First-principles data

MgCdZn2O4 (Ima2) by PBEsol+D3 => V/N 13.3 A^3/atom
Al2 Pd3 Ti1 (P$\bar{3}$m1, No. 164) by EAM (force field) (remark: without LO-TO splitting) => top zone-centre optical mode 236 cm^-1
h-TiAl$_{2}$ by PET-OMat-S (machine-learned potential) => V/N 15.9 A^3/atom [measured: volume = 16.09 Å³/atom (diffraction)]
O6 Pb1 Sr2 Ti1 (Fm$\bar{3}$m, No. 225) by WC => V/N 13.5 A^3/atom
Re1 S2 Se2 Sn1 (P3m1, No. 156) by rev-vdW-DF2 => V/N 22.2 A^3/atom
alpha-GeTe (R3m), -2.4% biaxial strain in the (10-10) plane by r²SCAN => V/N 28.0 A^3/atom [measured: unstrained GeTe (Fm-3m): volume = 26.81 Å³/atom (diffraction)]
As1 In6 P5 (C222, No. 21) by PET-OMat-S (machine-learned potential) => E$_{form}$ -0.23 eV/atom
Ge3 O8 Ti1 (Immm, No. 71) by DFT-LDA => hole effective mass (harmonic mean over directions) 1.415 m0
Cl1 H1 Li2 O1 (Pnma, No. 62), +1.2% biaxial strain in the (001) plane by GGA-PBEsol => energy relative to the unstrained structure 0.279 meV atom⁻¹, direction-averaged in-plane stress σ$_{ip}$ (positive for tension) 0.400 GPa
rock-salt HfN (Fm-3m) by DFT-LDA => compression modulus 310 GPa [measured: bulk modulus = 306 GPa (rock salt)]
Ga2 Mg4 O7 (P6$_{3}$/mmc, No. 194) by GGA-PBEsol => electron effective mass m* 0.29 m0
willemite-II Si$_{3}$N$_{4}$ by GGA-PBEsol => minimum optical phonon frequency ω$_{min}$ at the Γ point (imaginary modes negative) 272.7 cm^-1, average high-frequency dielectric constant 4.735 [measured: Si3N4 (phase not stated): electronic permittivity = 4]
Al4 Cu3 Li1 O8 (C2, No. 5), -1% biaxial strain in the (010) plane by GGA-PBEsol => V/N 11.2 A^3/atom
4H-SiC, +1.2% biaxial strain in the (0001) plane by DFT-LDA => average high-frequency dielectric constant 7.197 [measured: unstrained SiC (4-layer polytype, P63mc): electronic permittivity = 6.78 (along c, fit to measured refractive indices)]
As2 Cl2 Cr1 V1 (P$\bar{6}$m2, No. 187), +0.5% uniaxial strain along [11-20] by rev-vdW-DF2 => calculated electronic band gap 0.00 eV
C7 Hf6 Zr1 (R$\bar{3}$m, No. 166) by GGA-PBEsol => calculated electronic band gap 0.00 eV
ZrWC2 (Pmm2), -3% uniaxial strain along [001] by r²SCAN => density of states N(E) averaged over approximately E$_{F}$ ± 0.2 eV 0.666 states/eV per atom, mean carrier speed at the Fermi energy 3.172 10⁵ m/s, energy relative to the unstrained structure 13.96 meV atom⁻¹, uniaxial stress (+ tensile, − compressive) -12.28 GPa
PtSb (P63/mmc), on the lattice of PtBi by GGA-PBE => second-order elastic constant C$_{13}$ 43.12 GPa, second-order elastic constant C$_{33}$ 184.1 GPa, second-order elastic constant C$_{44}$ 10.28 GPa, ν (Hill average) 0.365, v$_{L}$ (polycrystal) 3.025 km s⁻¹, S-wave velocity of the polycrystalline material 1.395 km s⁻¹
Cd1 Hg1 S1 Se1 (P3m1, No. 156), -1% biaxial strain in the (0001) plane by PBE0 => calculated electronic band gap 1.21 eV
2H-ZnSe by GGA-PBEsol (remark: doubtful) => average high-frequency dielectric constant 7.288 [measured: ZnSe (F-43m): electronic permittivity = 5.75 (286 K)]
zinc-blende CuCl (F-43m), +1.5% biaxial strain in the (110) plane by PBE+D3(BJ) => minimum optical phonon frequency ω$_{min}$ at the Γ point (imaginary modes negative) 147.1 cm^-1
Nb1 Si2 Zr1 (Pmc2$_{1}$, No. 26) by GGA-PBE => V/N 16.6 A^3/atom
Mg2AsI (R3m), at 2 GPa by GGA-PBE => minimum optical phonon frequency ω$_{min}$ at the Γ point (imaginary modes negative) 40.65 cm^-1
Fe3 Mn2 (Fmmm, No. 69), +1.2% uniaxial strain along [010] by PET-OMat-S (machine-learned potential) => V/N 11.4 A^3/atom
rock-salt SrS (Fm-3m), at 1.5 GPa by GW (G0W0 from PBE) => calculated electronic band gap 4.02 eV [measured: SrS (Fm-3m) at ambient pressure: band gap = 4.1 eV (298 K)]
β-GaS (P63/mmc), started as P63/mmc by optB88-vdW => total-energy difference E − E_P$\bar{6}$m2 2.25 meV atom⁻¹
Ga3 In1 N3 Sb1 (P3m1, No. 156), -2.4% biaxial strain in the (0001) plane by GFN1-xTB (tight binding) => V/N 15.1 A^3/atom
NbP (I41md), -1.5% uniaxial strain along [001] by GGA-PBEsol => minimum optical phonon frequency ω$_{min}$ at the Γ point (imaginary modes negative) 184.0 cm^-1
Ti2MoWCN (Imm2) by rSCAN => V/N 12.5 A^3/atom
Fe1 Mn3 Ni4 (P4/mmm, No. 123), -1% biaxial strain in the (001) plane by GGA-PBEsol => a-axis length 2.671 Å, unit cell dimension c 12.96 Å, mass density 8.185 g/cm3, avg. NN distance r$_{NN}$ 2.485 Å, minimum first-shell distance around Ni 2.472 Å, distance from Ni to its farthest first-shell neighbor 2.671 Å
Au5 K1 (P6/mmm, No. 191) by GGA-PBEsol (remark: doubtful: it includes the strain energy of another functional's geometry) => E$_{form}$ -0.17 eV/atom
coesite (SiO2) (C2/c), -4.5% biaxial strain in the (001) plane by GGA-PBEsol => calculated electronic band gap 5.81 eV [measured: unstrained SiO2 (quartz, P3121): band gap = 9.0 eV (approximate)]